HSEsol gives Hf2ZrVSe8 (#10) a largest local spin magnetic moment μ_spin of 1.726 μ_B. SOGGA gives a (100) film of MnGe4Se5 (about 9 Å thick) a largest local spin magnetic moment μ_spin of 4.206 μ_B. PBEsol+U predicts that Cs2InCrCl6 (#225) (remark: not the ground state) has a largest local spin magnetic moment μ_spin of 2.866 μ_B. PBEsol+U predicts that LaNi2O4 (#15) has a largest local spin magnetic moment μ_spin of 0.538 μ_B. DFT-HSE06 predicts that Na2MgIrO4 (#10) has a largest local spin magnetic moment μ_spin of 0.587 μ_B. DFT-r2SCAN gives the (001) NiVO4 surface (#12) (6.0 Å thin film) a largest local spin magnetic moment μ_spin of 0.940 μ_B. r2SCAN+rVV10 gives BaCoO2 (#152) a largest local spin magnetic moment μ_spin of 2.450 μ_B. DFT-r2SCAN predicts that Fr2MnCl4 (#139) has a largest local spin magnetic moment μ_spin of 4.478 μ_B. DFT (LDA) gives the (010) CuGeO3 surface (#14) (6.8 Å thin film) a largest local spin magnetic moment μ_spin of 0.000 μ_B. DFT-HSE06 gives neutral O at an interstitial site (O_i) in gamma-VH2 (24-atom supercell) (remark: doubtful: the result may have an error that comes from the set-up or the analysis) a largest local spin magnetic moment μ_spin of 1.256 μ_B. MGGAC gives Hf2WIrO8 (#65) (remark: doubtful: a missing or small moment may come from starting with too little spin, or none) a largest local spin magnetic moment μ_spin of 0.000 μ_B. DFT-r2SCAN predicts that CaCuF5 (#15) (remark: not the ground state) has a largest local spin magnetic moment μ_spin of 1.265 μ_B. r2SCAN+rVV10 gives cubic CsMnCl3 a largest local spin magnetic moment μ_spin of 4.513 μ_B. PBEsol+D3(BJ)-ATM predicts that PuAl2 (Fd-3m) has a largest local spin magnetic moment μ_spin of 4.789 μ_B. PBEsol+U predicts that ZnMnAsO (#99) has a largest local spin magnetic moment μ_spin of 4.362 μ_B. r2SCAN+rVV10 gives the (010) monoclinic La2MnNiO6 surface (8.1 Å thin film) a largest local spin magnetic moment μ_spin of 2.728 μ_B. DFT-r2SCAN gives Ca3MnNiO6 (#167) (remark: not the ground state) a largest local spin magnetic moment μ_spin of 2.581 μ_B. As measured, it has an ordered moment of 2.2 μB (for Mn, neutron powder diffraction). HLE17 gives a substitutional Y impurity at the Ca site (YCa) in RbCaH3 (#221) (with 25% yttrium) a largest local spin magnetic moment μ_spin of 0.471 μ_B. DFT-r2SCAN gives MnHfF6 (#148) a largest local spin magnetic moment μ_spin of 4.450 μ_B. DFT-PBEsol gives the (010) surface of SrNiF4 (Cmc21) (7.2 Å film) (remark: not the ground state) a largest local spin magnetic moment μ_spin of 1.667 μ_B. PBEsol+SOC gives the (100) YCoRuGe2 surface (#119) (4.0 Å thin film) (remark: doubtful) a largest local spin magnetic moment μ_spin of 0.637 μ_B. DFT-r2SCAN gives the (11-20) surface of TlMnAsI6 (P312) (7.3 Å film) a largest local spin magnetic moment μ_spin of 4.370 μ_B. DFT-PBEsol gives CsNdHgSe3 (#63) a largest local spin magnetic moment μ_spin of 2.955 μ_B. DFT-PBEsol gives the (010) surface of HNiOCl (R3m) (8.1 Å film) (remark: doubtful: the result may have an error that comes from the set-up or the analysis) a largest local spin magnetic moment μ_spin of 1.540 μ_B.